Computed values

MACE-MPA-0 (machine-learned potential) run on Br4 Cs2 I2 Te1 (I4/mmm, no. 139) finished: formation energy from the elements = -1.18 eV/atom
GGA-PBEsol run on Ba2 Ca1 O3 S3 Zn3 (R3, no. 146) (remark: without LO-TO splitting) finished: maximum zone-center phonon frequency (no LO-TO splitting) = 533 cm⁻¹
LDA (VWN) run on P2 Si2 Ta1 Ti1 (P4mm, no. 99) finished: N(E) within ~0.2 eV of E_F = 0.244 states/eV per atom
GGA-PBEsol run on Ba1 Hf1 La2 O6 (R3, no. 146) finished: min. optical phonon freq. at Γ (imag. as negative) = 82.13 cm⁻¹, mean clamped-ion dielectric constant = 4.431, static refractive index n(0) averaged over directions = 2.105, optical anisotropy Δn (n_e − n_o) = -0.067
GGA-PBEsol run on O4 Sn1 Sr2 (P21/m, no. 11), at 4 GPa finished: min. optical phonon freq. at Γ (imag. as negative) = -118.1 cm⁻¹, mean clamped-ion dielectric constant = 3.627, static refractive index n(0) averaged over directions = 1.905
r²SCAN run on Na1 Sc1 Se2 (P-3m1, no. 164) finished: V/N = 23.2 Å³/atom
GGA-PBEsol run on V2SiO5 (I41/amd) finished: V/N = 11.0 Å³/atom
GGA-PBEsol run on Heusler Co2MnSb (Fm-3m), at 3 GPa finished: N(E) within ~0.2 eV of E_F = 0.805 states/eV per atom, Fermi velocity averaged over the Fermi surface = 2.573 10⁵ m/s, spin polarization around the Fermi energy = -46.32 %, maximum spin magnetic moment on a single atom = 3.382 μ_B
MS0 run on O5 Pr2 S2 Sn2 (I4/mmm, no. 139), on the lattice of Pr2Ti2O5S2 finished: magnetic moment = 0.36 μB/atom
HSE run on ordered CdSe0.6Te0.4 (Imm2, no. 44) finished: calculated minimum direct band gap = 1.304 eV [measured: CdSe0.6Te0.4 (hexagonal, P63mc): band gap = 1.55 eV (film, optical absorption)]
r2SCAN+rVV10 run on MgZnGeO4 (Imma), on the lattice of MgZnSnO4 finished: calculated band gap = 2.37 eV
MS-PBEl run on CoPt (P4/nmm) finished: magnetic moment = 1.10 μB/atom [measured: CoPt (tetragonal, P4/mmm): saturation moment per atom = 1.18 μB (low temperature)]
PET-OMat-S (machine-learned potential) run on La1 Na1 Te2 (R-3m, no. 166) finished: C44 = 13.03 GPa, Hill-averaged Poisson ratio = 0.266, polycrystalline P-wave velocity = 3.042 km s⁻¹, polycrystalline transverse sound velocity = 1.719 km s⁻¹, θ_D^el = 173.7 K
r²SCAN run on Sc2 Te1 (I4/mmm, no. 139), +3% biaxial strain in the (001) plane finished: min. optical phonon freq. at Γ (imag. as negative) = 84.97 cm⁻¹
SOGGA run on Al1 Bi1 Te3 (P21/m, no. 11) (remark: without LO-TO splitting) finished: maximum zone-center phonon frequency (no LO-TO splitting) = 382 cm⁻¹
GGA-PBEsol run on Co1 Sn2 (I4/mcm, no. 140), +3% uniaxial strain along [110] (remark: without LO-TO splitting) finished: maximum zone-center phonon frequency (no LO-TO splitting) = 227 cm⁻¹
LDA run on ordered Ba0.5Sr0.5MgSi0.75Ge0.25 (I4mm, no. 107) finished: formation energy from the elements = -0.54 eV/atom
r²SCAN run on Al3 Ru2 (I4/mmm, no. 139) finished: V/N = 13.5 Å³/atom
r²SCAN run on Cu2ZnI3Cl (Cm) finished: mean clamped-ion dielectric constant = 4.716, static refractive index n(0) averaged over directions = 2.172
HSE run on YGeTe (P4/nmm) finished: calculated band gap = 0.00 eV
r²SCAN run on ordered SrMg0.5Zn0.5 (P4/mmm, no. 123), +1.12% shear strain between [100] and [001] finished: min. optical phonon freq. at Γ (imag. as negative) = 78.10 cm⁻¹
GGA-PBEsol run on Ba2 Hf1 O6 Pd1 (Fm-3m, no. 225) finished: formation energy from the elements = -2.55 eV/atom
GGA-PBEsol run on Ba2CuO2I (R-3m) finished: formation energy from the elements = -2.05 eV/atom
SCAN+rVV10 run on Ga1 Ge1 In1 Te3 (I4mm, no. 107) finished: formation energy from the elements = -0.16 eV/atom
r²SCAN run on La2AsS (P4/mmm) finished: theoretical density = 5.771 g cm⁻³, ⟨d_NN⟩ = 3.019 Å, a-axis length = 4.282 Å, unit-cell edge length c = 6.038 Å, average S-site bond length (6 nearest neighbors) = 3.025 Å
r²SCAN run on Al8 Co1 Fe1 Ti2 (I4/mmm, no. 139) finished: C13 = 97.80 GPa, C33 = 153.5 GPa, C44 = 132.8 GPa, maximum spin magnetic moment on a single atom = 1.184 μ_B, Hill-averaged Poisson ratio = 0.268, polycrystalline P-wave velocity = 7.209 km s⁻¹
EAM (force field) run on L12 Ni3Pd finished: polycrystalline P-wave velocity = 4.964 km s⁻¹, polycrystalline transverse sound velocity = 2.532 km s⁻¹, θ_D^el = 368.8 K
r2SCAN+rVV10 run on Bi2 O2 S3 Sr2 (C2/m, no. 12) finished: calculated band gap = 1.72 eV
HSE run on SrNi2Si2 (I4/mmm), -3.6% biaxial strain in the (001) plane (remark: without LO-TO splitting) finished: maximum zone-center phonon frequency (no LO-TO splitting) = 364 cm⁻¹
PET-OMat-S (machine-learned potential) run on MgPt4ZnSb (P4/mmm) finished: min. optical phonon freq. at Γ (imag. as negative) = 66.45 cm⁻¹
HSE run on AlTlBi2 (I-42d) (remark: without LO-TO splitting) finished: maximum zone-center phonon frequency (no LO-TO splitting) = 280 cm⁻¹
r2SCAN+D3(BJ) run on Sn4ZrS5Se5 (P3m1) finished: V/N = 24.5 Å³/atom